DFT results

At the DFT (PBE) level, HfTi2N3 [P-3m1] (remark: without LO-TO splitting) shows an ω_max(Γ) of 553 1/cm.

At the rev-vdW-DF2 level, Ge2SSe [Pmc21] shows a mean atomic volume of 22.1 Å³/atom.

According to DFT (PBE), CsCl-type ruthenium monoaluminide has a unit cell dimension a of 3.003 angstrom, a density of 7.850 g/cm3, an average nearest-neighbor distance of 2.601 angstrom and a smallest interatomic separation of 2.601 angstrom. When RuAl (Pm-3m) is measured, a = 2.992 Å (diffraction) and the density is 7.87 g/cm³ (CsCl type (B2), theoretical density).

At the DFT (PBE) level, a thin film exposing the (11-20) face of In2PAs (~10 Å slab cut parallel to {110} of the cubic parent structure, with Sb occupying the outermost In sites) shows a DOS within ~0.2 eV of E_F of 0.666 states/eV per atom.

At the SCAN level, an Al-for-Hf substitution (Al_Hf) in hafnium(IV) sulfide [I-42d] (10% Al doping) shows a total spin magnetic moment of the cell of 1 μB and a largest atomic spin magnetic moment of 0.120 μB.

At the DFT-LDA level, a neutral As-on-In antisite (next to 3 As and 1 P) in In2Al3P2As3 [Cm] (30-atom cell) shows an average outward breathing displacement of the defect's nearest neighbours of -0.002 angstrom and a largest displacement of a host atom of 0.089 angstrom.

At the HSE06@PBE level, the (11-20) facet of MgZnTe2 [P3m1] (6.7-Å-thick slab) shows a calculated VBM–CBM gap of 3.08 eV.

At the DFT (PBE) level, the (010) surface of VPtNi [Imm2] (7.3 Å film) shows a work function of 4.55 eV.

At the PBE0@PBE level, the (11-20) surface of InAl2P3 [P3m1] (4.0 Å film) shows a calculated E_g (direct) of 3.740 eV.

According to HSEsol, NaAgTiWO6 [R3] (remark: doubtful: it includes the strain energy of another functional's geometry) has an E_mix (ref. Na2TiWO6 and Ag2TiWO6, both R3) of 0.155 meV/atom.

According to DFT (PBE), the (010) facet of Fe5Ni [Cmmm] (12.1-Å-thick slab) has a DOS within ~0.2 eV of E_F of 1.054 states/eV per atom, a spin polarization P close to the Fermi level of -56.83 % and a largest atomic spin magnetic moment of 2.767 μB.

According to DFT (PBEsol), a neutral vacant Pd site (Va_Pd) (site 2 of 3) in vysotskite (palladium monosulfide) (32-atom simulation cell) has a calculated gap between the highest occupied and lowest unoccupied levels of 0.000 eV.

According to AM05, NiBiP [Pca21] has a DOS within ~0.4 eV of E_F of 0.465 states/eV per atom.

At the r²SCAN+rVV10 level, GaAl3B2P6 [Cm] (remark: doubtful: it includes the strain energy of another functional's geometry) shows a ΔH_f of -0.41 eV/atom.

According to DFT (PBE), the (11-20) facet of Si2CGe [P3m1] (8.5-Å-thick slab) (remark: doubtful) has a DOS within ~0.2 eV of E_F of 0.175 states/eV per atom.

According to DFT (PBEsol), the (001) facet of alpha-trititanium pentaoxide (5.0-Å-thick slab) has a specific surface energy of 1.01 J/m2.